orthorhombic Ga10N8AsP in C222 was studied in TPSS, where its D(E) averaged from about 0.4 eV below to about 0.4 eV above EF equals 0.062 states/eV per atom.
Experiment gives unstrained VNi2 (Immm) a volume of 11.57 Å³/atom (diffraction). Within HISS, MoPt2-type VNi2 ((001) biaxial strain, ε = +3.6%) is found to have a mean atomic volume of 11.4 Å^3/atom.
Within r2SCAN-L, orthorhombic Zr3Ni4Ge2Si2 in Immm (+3% (010) biaxial strain, out-of-plane dimension fixed) is found to have a D(E) averaged from about 0.4 eV below to about 0.4 eV above EF of 0.439 states/eV per atom.
tetragonal Ni4Ru5Cu in P4/mmm was studied in DFT-HSE06 (remark: doubtful: it includes the strain energy of another functional's geometry), where its formation energy equals 0.32 eV per atom.